First-principles data

Formula; Symmetry; Case; Functional; Remark; Electron affinity [eV]; experiment
orthorhombic germanium(II) sulfide; Pnma; isolated sheet, 4-layer stack; rev-vdW-DF2; -; 3.8; GeS (Pnma): electron affinity = 4.11 eV (photoemission ionisation energy minus band gap)
SnBiSbTe4; R3m; isolated sheet, 2-layer stack; HSE06@PBE; doubtful; 4.3; -
LiBGeO4; I-4; (100) surface, 4.6 Å thick film; DFT (PBE); -; 3.1; -
MnVO4; Pmn2_1; (100) surface, 5.7 Å thick film; WC; -; 5.3; -